{"formula": "Ga3P2As", "sg": "I-4m2", "xc": "GW (G₀W₀@PBE)", "calculated electronic band gap [eV]": 1.95}
{"formula": "B2 RuSi", "case": "ε_biax = +2% in the (001) plane, all other strains zero", "xc": "optB88-vdW", "wavenumber of the lowest-lying optical phonon at the Brillouin zone centre (negative if imaginary) [cm⁻¹]": 156.7}
{"formula": "Al1 B3 N4", "sg": "P-6m2, #187", "case": "at 6 GPa", "xc": "r2SCAN+D3(BJ)", "ΔV/V0 [%]": -11.51}
{"formula": "Sc5AlN6", "sg": "Cm", "xc": "PET-OMAD-S (machine-learned potential)", "GH [GPa]": 75.98, "E_VRH [GPa]": 197.8, "Poisson's ratio (Hill)": 0.302, "aggregate compressional wave velocity VP [km s⁻¹]": 8.521, "polycrystalline transverse sound velocity [km s⁻¹]": 4.541, "Debye temperature from elastic constants [K]": 648.9}
{"formula": "In6 Se1", "sg": "R-3m, #166", "xc": "r²SCAN", "remark": "doubtful: the gap is so narrow that the bands may be crossed or inverted", "calculated electronic band gap [eV]": 0.10}
{"formula": "Ga1 In1 Se2", "case": "two-dimensional structure, +2.25% in-plane biaxial strain", "xc": "r²SCAN", "remark": "doubtful", "conduction band minimum below the vacuum level [eV]": 4.63}
{"formula": "O1 Pb4 Sb2", "sg": "I4/mmm, #139", "xc": "LAK", "remark": "doubtful", "density of states within about 0.2 eV of the Fermi energy [states/eV per atom]": 0.078}
{"formula": "Li1 Mn2 Na1 O4", "sg": "P2, #3", "case": "-1% [001] uniaxial strain", "xc": "PBEsol", "magnetic moment per atom [μB/atom]": 0.00}
{"formula": "As1 In2 P1", "sg": "P-4m2, #115", "case": "at 4 GPa", "xc": "HSEsol", "calculated direct gap Eg,dir [eV]": 0.931}
{"formula": "Br2 Fe1", "sg": "P-3m1, #164", "case": "keeping the FeCl2 lattice", "lab value": "unstrained Br2 Fe1 (CdI2-type, P-3m1): ordered moment = 4.4 μB (for Fe)", "xc": "LDA", "density of states within about 0.2 eV of the Fermi energy [states/eV per atom]": 0.700, "average Fermi velocity [10⁵ m/s]": 1.597, "spin polarisation near the Fermi level [%]": -98.12, "highest spin magnetic moment among all atomic sites [Bohr magnetons]": 3.287}
{"formula": "Ga1 In1 S2", "sg": "P4/mmm, #123", "xc": "PW91", "bulk modulus B [GPa]": 60}
{"formula": "Au3 Sb1 Sn1", "sg": "P2/m, #10", "xc": "PET-OMat-S (machine-learned potential)", "V/N [Å³ per atom]": 24.1}